Simulation summary

Crystal	Symmetry	Functional	Result	expt.
orthorhombic AgSn2Se3	Immm	DFT-PBEsol	volume 24 Å³ per atom	-
trigonal Co3CuInBi	P3m1	N12	volume 14 Å³ per atom	-
CaAg	Pm-3m	HSE12s+SOC	volume 27 Å³ per atom	CaAg (Cmcm): volume = 27.22 Å³/atom (diffraction)
orthorhombic CoPd	Pmma	DFT (LDA)	net moment 1.1 μB per atom	CoPd (Fm-3m): saturation moment per atom = 1.16 μB (extrapolated to 0 K and infinite field, magnetic induction)